crystal & space group & system & theory & remark & result & experiment \\
\hline
wurtzite-derived Zn2PN3 & - & - & MN12-SX & - & calculated smallest direct gap 4.801 eV & - \\
Al3 As1 In4 P6 & Cm & - & r2SCAN+D3(BJ)-ATM & - & calculated smallest direct gap 1.887 eV & - \\
Ca1 Ge1 S4 Tl2 & I-42m & - & r2SCAN+SOC & - & calculated smallest direct gap 1.118 eV & - \\
Al1 O6 Sc1 Zn3 & R3m & - & DFT (PBEsol) & - & calculated smallest direct gap 2.030 eV & - \\
As2 Li1 Sb1 & I-42d & - & HISS & - & calculated smallest direct gap 1.753 eV; hole mass (harmonic mean over directions) 0.259 m_e & - \\
Rb2SeSO5 & P1 & - & DD-r2SCANH & - & calculated smallest direct gap 7.880 eV & - \\
Pb4S3Se & Pmmn & - & M06-2X & - & calculated smallest direct gap 3.982 eV & - \\
Sr2Ta2O7 & Cmcm & +1.12% shear strain between [100] and [001] & GLLB-SC & - & calculated smallest direct gap 5.207 eV & unstrained Sr2Ta2O7 (Cmcm): band gap = 4.6 eV (powder) \\
Al1 Ga1 S2 Se1 & Cm & uniaxial strain ε = -2.4% along [010] & HSE06 hybrid DFT & - & calculated smallest direct gap 3.147 eV & - \\
Ba2 N1 Sb1 Sr1 & P4/mmm & - & HSE06 hybrid DFT & - & calculated smallest direct gap 0.322 eV; hole mass (harmonic mean over directions) 0.315 m_e & - \\
Br2 I1 La1 & Cmc2_1 & uniaxial strain ε = -1% along [100] & HSE06+D3(BJ) & - & calculated smallest direct gap 3.542 eV; energy relative to the unstrained cell 0.529 meV/atom; uniaxial stress, positive in tension -0.522 GPa & - \\
ordered Sc0.25Al0.75N & P3m1 & (0001) biaxial strain, ε = -1% & HSE06 hybrid DFT & - & calculated smallest direct gap 4.182 eV & - \\
K2 Rb2 S1 Se1 & P4mm & - & B1WC & - & calculated smallest direct gap 2.716 eV; median energy of the optical transitions 6.463 eV & - \\
Pb3In2O5Se & P4/mmm & - & HSE12s & - & calculated smallest direct gap 1.307 eV; hole mass (harmonic mean over directions) 0.443 m_e & - \\
Al1 B1 P2 & P-4m2 & (001) biaxial strain, ε = -0.5% & WC & - & calculated smallest direct gap 0.681 eV & - \\
ordered HgSe0.5Te0.5 & P3m1 & - & HISS+SOC & doubtful: the k-mesh, or the interpolation on it, may be too coarse & calculated smallest direct gap 0.321 eV & - \\
wurtzite MgSe & P63mc & -4.5% biaxial strain in the (10-10) plane, other dimensions held & DFT-LDA & - & calculated smallest direct gap 2.656 eV & unstrained MgSe (zinc blende, F-43m): band gap = 4.05 eV (300 K) \\
Be3 S3 Se2 Zn2 & R3m & - & DFT (PBEsol) & - & calculated smallest direct gap 2.431 eV & - \\
Mg2SnSiN4 & I-42m & -1.5% uniaxial strain along [100] & r2SCANh & - & calculated smallest direct gap 3.081 eV & - \\
Al1 Ga5 P6 & P3m1 & - & HSE06 hybrid DFT & - & calculated smallest direct gap 2.266 eV & - \\
K4SiGeP4 & I222 & -2% uniaxial strain along [001] & HISS & - & calculated smallest direct gap 2.572 eV & - \\
Cd1 P1 Se1 Tl1 & R3m & - & r2SCAN meta-GGA & doubtful: the gap is so narrow that the bands may be crossed or inverted & calculated smallest direct gap 0.081 eV & - \\
Ga1 Nb1 O4 & F-43m & - & r2SCANh & - & calculated smallest direct gap 6.445 eV & - \\
hexagonal Y2O3 & P-3m1 & sheared by +3.6% between the [0001] and [11-20] axes & HSE06 hybrid DFT & - & calculated smallest direct gap 5.984 eV & unstrained Y2O3 (Ia-3): band gap = 5.6 eV (approximate) \\
Br1 Cs2 F3 Sn1 & I4mm & - & HSE06 hybrid DFT & - & calculated smallest direct gap 4.691 eV; hole mass (harmonic mean over directions) 1.269 m_e & - \\
Sr3GeO & Imma & on the lattice of Ba3GeO & HSE06 hybrid DFT & - & calculated smallest direct gap 0.470 eV & - \\
SiSn & Pmma & at 4 GPa & HSE06 hybrid DFT & - & calculated smallest direct gap 0.274 eV & - \\
rock salt NaF & Fm-3m & - & r2SCAN meta-GGA & - & calculated smallest direct gap 7.366 eV & band gap = 11.5 eV \\
α-cristobalite GeO2 & - & (100) biaxial strain, ε = -0.5% & revM06 & - & calculated smallest direct gap 7.638 eV & unstrained GeO2 (rutile, P42/mnm): band gap = 4.68 eV \\
Ag1 Rb1 Se1 & P6_3/mmc & keeping the RbAgS lattice & WC & doubtful: the gap is so narrow that the bands may be crossed or inverted & calculated smallest direct gap 0.070 eV & - \\
KN3 & R-3m & - & DD-RSH-CAM & - & calculated smallest direct gap 8.348 eV & - \\
AgGaGeS4 & I-4 & - & mBJ & - & calculated smallest direct gap 3.002 eV & AgGaGeS4 (orthorhombic Fdd2): band gap = 2.84 eV (300 K) \\